Calculated properties

At the an optimally tuned hybrid (PBE-based, with a spin-orbit correction) level, rocksalt BaO (space group No. 225) shows a theoretical excess of the least direct gap over the band gap, by the optimally tuned hybrid of 0.00 eV.
According to r2SCAN, LaIrGaSn2 (space group No. 129) has a formation energy of -0.62 eV/atom.
According to r²SCAN+rVV10, the (0001) surface of HgCd2Br4Cl2 (space group R-3m) has an ionization energy of 7.25 eV.
According to PBE, NiS (space group F-43m) has a theoretical band gap of 0.00 eV. Experimentally, NiS (hexagonal NiAs-type, low-temperature phase, P63/mmc) has a band gap of 0.15 eV (single crystal, optical reflectivity).